rhombohedral SrBaPBr (No. 160) by HSE12s → calculated largest eigenvalue gap in the neighborhood of the Fermi level 1.922 eV, calculated E$_{gap}$ (HOMO-LUMO) 1.922 eV
orthorhombic SnCd$_{2}$O$_{4}$ (No. 55), Re substitutional on Sn, on 1 of 4 sublattice sites by DFT-HSE06 → calculated largest eigenvalue gap in the neighborhood of the Fermi level 1.049 eV, calculated E$_{gap}$ (HOMO-LUMO) 0.332 eV, cell spin magnetic moment 3 μB
B-V$_{2}$O$_{5}$ by DFT-HSE06 → calculated largest eigenvalue gap in the neighborhood of the Fermi level 2.632 eV, calculated E$_{gap}$ (HOMO-LUMO) 2.632 eV [measured: V2O5 (orthorhombic layered (Pmmn)): optical gap 2.3 eV (single crystal, 300 K, transmission EELS)]
triclinic Ca$_{3}$Cs$_{3}$SeI$_{8}$ (No. 1), pair arrangement: intermediate by r²SCANh → calculated largest eigenvalue gap in the neighborhood of the Fermi level 2.863 eV, calculated E$_{gap}$ (HOMO-LUMO) 2.863 eV
trigonal Mo$_{2}$ZrO$_{8}$ (No. 164) by DFT (LDA) → calculated largest eigenvalue gap in the neighborhood of the Fermi level 2.988 eV, calculated E$_{gap}$ (HOMO-LUMO) 2.988 eV
trigonal ordered SnS$_{1.5}$Se$_{0.5}$ (No. 156) by DFT (LDA) → calculated largest eigenvalue gap in the neighborhood of the Fermi level 0.582 eV, calculated E$_{gap}$ (HOMO-LUMO) 0.582 eV
orthorhombic Au$_{2}$KRbS$_{2}$ (No. 38) by HISS → calculated largest eigenvalue gap in the neighborhood of the Fermi level 3.330 eV, calculated E$_{gap}$ (HOMO-LUMO) 3.330 eV
trigonal Zn$_{5}$HgMg$_{2}$S$_{8}$ (No. 156), neutral S monovacancy (site 2 of 8), periodic cell with 64 atoms by DD-RSH-CAM → calculated largest eigenvalue gap in the neighborhood of the Fermi level 2.376 eV, calculated E$_{gap}$ (HOMO-LUMO) 2.376 eV
wurtzite-stannite ZnCu$_{2}$SiSe$_{4}$ by HISS → calculated largest eigenvalue gap in the neighborhood of the Fermi level 2.252 eV, calculated E$_{gap}$ (HOMO-LUMO) 2.252 eV [measured: band gap 2.2 eV (wurtz-stannite, 300 K, indirect)]
orthorhombic TiZr$_{2}$GeO$_{8}$ (No. 21), neutral Ti interstitial, periodic cell with 48 atoms by mBEEF → calculated largest eigenvalue gap in the neighborhood of the Fermi level 1.311 eV, calculated E$_{gap}$ (HOMO-LUMO) 0.000 eV
Hg5O4Br2 (Ibam), Al substituting for Hg (site 1 of 3), 1 in 20 by DFT-HSE06 → calculated largest eigenvalue gap in the neighborhood of the Fermi level 0.891 eV, calculated E$_{gap}$ (HOMO-LUMO) 0.000 eV
AcBiNa2Se4 (P2/m) by DFT-PBEsol → calculated largest eigenvalue gap in the neighborhood of the Fermi level 1.419 eV, calculated E$_{gap}$ (HOMO-LUMO) 1.419 eV
tetragonal KBrF$_{4}$ (No. 140), Cs substitutional on K, on 1 of 4 sublattice sites by DFT-HSE06 → calculated largest eigenvalue gap in the neighborhood of the Fermi level 5.305 eV, calculated E$_{gap}$ (HOMO-LUMO) 5.305 eV
ZrSn4Se10 (P-3m1) by DD-RSH-CAM → calculated largest eigenvalue gap in the neighborhood of the Fermi level 1.174 eV, calculated E$_{gap}$ (HOMO-LUMO) 1.174 eV
monoclinic Pb$_{5}$Mg$_{2}$S$_{5}$Se$_{2}$ (No. 8) by sX-LDA → calculated largest eigenvalue gap in the neighborhood of the Fermi level 0.327 eV, calculated E$_{gap}$ (HOMO-LUMO) 0.327 eV
rhombohedral GeBi$_{2}$Se$_{4}$ (No. 166) by r²SCAN+rVV10 → calculated largest eigenvalue gap in the neighborhood of the Fermi level 0.680 eV, calculated E$_{gap}$ (HOMO-LUMO) 0.680 eV
AgF2H (R-3m) by DFT-PBEsol → calculated largest eigenvalue gap in the neighborhood of the Fermi level 1.407 eV, calculated E$_{gap}$ (HOMO-LUMO) 1.407 eV
orthorhombic CaSr$_{2}$NAs (No. 74), S substitutional on As, on 1 of 6 sublattice sites by HLE16 → calculated largest eigenvalue gap in the neighborhood of the Fermi level 0.581 eV, calculated E$_{gap}$ (HOMO-LUMO) 0.000 eV
rhombohedral IrKS$_{2}$ (No. 160) by r²SCAN+D3(BJ) → calculated largest eigenvalue gap in the neighborhood of the Fermi level 1.513 eV, calculated E$_{gap}$ (HOMO-LUMO) 1.513 eV
tetragonal AlGa$_{2}$N$_{3}$ (No. 115), neutral N monovacancy (site 1 of 3), periodic cell with 48 atoms by DFT-HSE06 (remark: doubtful) → calculated largest eigenvalue gap in the neighborhood of the Fermi level 2.092 eV, cell spin magnetic moment 1 μB [measured: AlGa2N3 (alloy, P63mc): band gap 4.09 eV (film, photoluminescence peak)]
zircon VScO$_{4}$, Li substitutional on vanadium, on 1 of 8 sublattice sites by DD-RSH-CAM → calculated largest eigenvalue gap in the neighborhood of the Fermi level 5.035 eV, calculated E$_{gap}$ (HOMO-LUMO) 5.035 eV, cell spin magnetic moment 4 μB, max. atomic spin moment m$_{s}$ 0.845 μB [measured: undoped VScO4 (I41/amd): optical gap 3.49 eV (77 K, lowest band of the luminescence excitation spectrum)]
Ca2SbAt (R-3m) by DFT-HSE06 → calculated largest eigenvalue gap in the neighborhood of the Fermi level 1.738 eV, calculated E$_{gap}$ (HOMO-LUMO) 1.738 eV
trigonal InNa$_{3}$Cl$_{6}$, Br substitutional on Cl, on 1 of 24 sublattice sites by HISS → calculated largest eigenvalue gap in the neighborhood of the Fermi level 5.726 eV, calculated E$_{gap}$ (HOMO-LUMO) 5.726 eV
trigonal CdAg$_{3}$RbC$_{6}$N$_{6}$ (No. 149) by DFT-HSE06 → calculated largest eigenvalue gap in the neighborhood of the Fermi level 3.836 eV, calculated E$_{gap}$ (HOMO-LUMO) 3.836 eV